## ordered Mg0.25Hg0.375Zn0.375Te (P3m1)
PET-OMAD-S+D3(BJ) (machine-learned potential) results
volume: 30.6 Å³ per atom

## GeS2 (I-42d), +3% biaxial strain in the (001) plane
PBEsol results
volume: 24.0 Å³ per atom
expt.: unstrained GeS2 (I-42d): volume 22.88 Å³/atom (diffraction)

## Cd2HfO4 (C2/m)
PBEsol results
volume: 13.4 Å³ per atom

## GaSb3SnZn (Imm2)
AM05 results
volume: 31.3 Å³ per atom

## Rh3Ti (Pm-3m), uniaxial strain ∥ [111]: +1.5%
BLYP results
volume: 15.1 Å³ per atom
expt.: unstrained Rh3Ti (Pm-3m): volume 13.96 Å³/atom (diffraction)

## BaO6PtW (P312)
PBEsol results
volume: 15.1 Å³ per atom

## C4HfSi2W (P3m1)
BLYP results
volume: 13.0 Å³ per atom

## ordered Si0.5Ge0.5 (R3), under 5 GPa
GAM results
volume: 19.0 Å³ per atom